DFT results

## Ge1 O8 Si3 in C2/m, point defect B_Si (site 2 of 2), 1/9 substitution
LDA results
length of lattice vector a: 8.523 Å
unit-cell parameter b: 5.406 Å
length of lattice vector c: 4.238 Å
average bond length at the dopant site (6 nearest neighbors): 1.913 Å
lattice volume change on a per-atom basis: 0.779 %

## Fe1 Ru1 S4 in P2/m, at a (010) biaxial strain of +1.5%, indices referred to the ordered structure's axes
PBEsol results
length of lattice vector a: 4.523 Å
unit-cell parameter b: 3.421 Å
length of lattice vector c: 5.560 Å

## Ag3 Au1 Mg4 in Im3̄m
r²SCAN results
length of lattice vector a: 6.584 Å

## Ge1 N8 Si5 in Pm, point defect C_N (site 8 of 8), C doping level: 12.5%
r²SCAN results
length of lattice vector a: 7.667 Å
unit-cell parameter b: 2.970 Å
length of lattice vector c: 7.783 Å
average bond length at the dopant site (3 nearest neighbors): 1.817 Å
lattice volume change on a per-atom basis: 2.765 %

## marcasite FeS2 in Pnnm, Se substituting for S, 1 in 16
LDA results
length of lattice vector a: 4.373 Å
unit-cell parameter b: 5.333 Å
length of lattice vector c: 3.339 Å
average bond length at the dopant site (4 nearest neighbors): 2.275 Å
lattice volume change on a per-atom basis: 1.387 %

## alpha-Zn3P2 in P42/nmc
PBEsol results
length of lattice vector a: 7.986 Å
length of lattice vector c: 11.22 Å
experiment: a = 8.113, c = 11.473 Å (tetragonal)

## cubic sodium tetraselenoantimonate in I4̄3m, point defect P_Se, 1/16 substitution
PBEsol results
length of lattice vector a: 7.383 Å
average distance from the dopant site to its nearest neighbor: 2.431 Å
lattice volume change on a per-atom basis: -0.954 %

## Ge5 Si3 Sn2 in Cm
PBEsol results
length of lattice vector a: 7.082 Å
unit-cell parameter b: 4.092 Å
length of lattice vector c: 16.84 Å

## Cu4 Ni1 in R3̄m
PBEsol results
length of lattice vector a: 2.500 Å
length of lattice vector c: 30.78 Å
density ρ: 9.358 g/cm³
average nearest-neighbor distance: 2.489 Å
closest atom–atom distance: 2.481 Å

## Cl2 Li5 N1 in R3̄m, point defect C_N, 1/4 substitution
r²SCAN results
remark: doubtful
length of lattice vector a: 3.646 Å
length of lattice vector c: 28.84 Å

## Mg1 P2 S6 Sn1, two-dimensional crystal
r²SCAN results
length of lattice vector a: 6.360 Å
thickness between the outermost atoms: 3.353 Å

## δ-titanium mononitride, point defect Zr_Ti, Zr doping level: 12.5%
PBEsol results
length of lattice vector a: 4.257 Å
average bond length at the dopant site (6 nearest neighbors): 2.183 Å
lattice volume change on a per-atom basis: 3.687 %

## Zn3MoN4 in Pmn21
r²SCAN results
length of lattice vector a: 6.506 Å
unit-cell parameter b: 5.631 Å
length of lattice vector c: 5.304 Å
density ρ: 5.950 g/cm³
average nearest-neighbor distance: 1.925 Å
mean Mo–neighbor distance (4 nearest neighbors): 1.869 Å
experiment: a = 6.549, b = 5.673, c = 5.311 Å (295 K, diffraction, on the paper's own axes)

## Ge1 O4 Si1 in P2₁
PBEsol results
length of lattice vector a: 4.986 Å
unit-cell parameter b: 8.445 Å
length of lattice vector c: 5.105 Å
density ρ: 2.915 g/cm³
average nearest-neighbor distance: 1.639 Å
conventional unit cell angle β: 119.2 °

## Cu1 I1 In1 P1 in I2₁2₁2₁, point defect Ni_Cu, 1/8 substitution
PBE results
length of lattice vector a: 5.823 Å
unit-cell parameter b: 6.093 Å
length of lattice vector c: 12.56 Å
average bond length at the dopant site (2 nearest neighbors): 2.168 Å
lattice volume change on a per-atom basis: -0.891 %

## wurtzite InN in P63mc
r²SCAN results
length of lattice vector a: 3.548 Å
length of lattice vector c: 5.722 Å
density ρ: 6.861 g/cm³
average nearest-neighbor distance: 2.161 Å
closest atom–atom distance: 2.161 Å
experiment: a = 3.545, c = 5.703 Å (wurtzite, 298 K), density = 6.88 g/cm³ (hexagonal, 298 K)